First-principles data

ZrMnNi2 in Amm2 by DFT-PBEsol => volume 14.1 Å³/atom
alpha-MnTe in P63/mmc, +0.8% biaxial strain in the (0001) plane by DFT (LDA) => volume 18.5 Å³/atom [observed: unstrained MnTe (P63/mmc): volume = 24.89 Å³/atom (diffraction)]
Al4P3As in Amm2 by SevenNet-l3i5 (machine-learned potential) => volume 21.4 Å³/atom
Pb4SeTe3 in R-3m, -3% uniaxial strain along [11-20] by DFT-PBE => volume 33.5 Å³/atom